Computed values

Within MACE-MPA-0 (machine-learned potential), rhombohedral Li2TaAsO6 (R3) (remark: without LO-TO splitting) is found to have a highest optical phonon frequency at Γ of 825 cm-1.
rhombohedral Fe3CdSn (R3m) was studied in PET-OMat-S (machine-learned potential), where its C44 equals 30.01 GPa.
Within PBE0@PBE, a 2D form of AlN (aluminium nitride) is found to have a calculated minimum vertical band gap of 5.620 eV.
trigonal MgZn2O3 (P3m1) (at a pressure of 8 GPa) was studied in HSE06@PBE, where its calculated minimum vertical band gap equals 3.215 eV. As measured, MgZn2O3 (alloy, P63mc) has a band gap of 3.99 eV (film, optical transmission).
Within mBJ, trigonal ordered LuIn0.5Ga0.5O3 (P-3m1) is found to have a CBM effective mass of 0.39 mₑ.
Within SevenNet-0 (machine-learned potential), rhombohedral Co2AgCu (R3m) (remark: without LO-TO splitting) is found to have a highest optical phonon frequency at Γ of 279 cm-1.
orthorhombic Nb3MoSe8 (Pmm2) was studied in PBE (remark: doubtful: the k-mesh, or the interpolation on it, may be too coarse), where its density of states N(E) averaged over approximately EF ± 0.4 eV equals 0.626 states/eV per atom.
Within PET-MAD-S 1.6 (machine-learned potential), WC-type hafnium(III) nitride is found to have an energy relative to the rock-salt phase of 356.2 meV per atom.
Within SCC-DFTB (tight binding), hcp metallic silver (P6_3/mmc) is found to have a cell volume per atom of 19 Å^3/atom. When it is measured, the volume is 17.81 Å³/atom (diffraction).
Within WC, rutile WO2 (P42/mnm) is found to have a density of states N(E) averaged over approximately EF ± 0.2 eV of 0.322 states/eV per atom.
monoclinic ordered Sc0.5In0.5N (C2/m) was studied in PBE, where its calculated VBM–CBM gap equals 1.5 eV.
α2-Ti3Ga (sheared by +1.5% between the [11-20] and [0001] axes) was studied in PBEsol, where its nearest-neighbor distance averaged over all atoms equals 2.756 Å, its minimum first-shell distance around Ti equals 2.747 Å and its maximum distance from Ti to its first-shell neighbors equals 2.867 Å.
ScZnAlC2 (P-4m2) was studied in RPBE, where its cell volume per atom equals 14 Å^3/atom.
tetragonal YNi2B2C (yttrium nickel borocarbide) (I4/mmm) (under biaxial strain of +3% in the (110) plane) was studied in PBEsol, where its strain component in the direction normal to (110) equals -1.618 %.
Within PBEsol, Cd2AsBr (P3m1) (+1% biaxial strain in the (0001) plane, other dimensions held) is found to have an E_strained − E_unstrained of 1.480 meV per atom and a mean in-plane stress (negative in compression) of 0.978 GPa.
CuGaO2 (R3m) was studied in SevenNet-l3i5 (machine-learned potential), where its B0 equals 101 GPa. In the lab, CuGaO2 (delafossite, R-3m) shows a bulk modulus of 202 GPa (powder).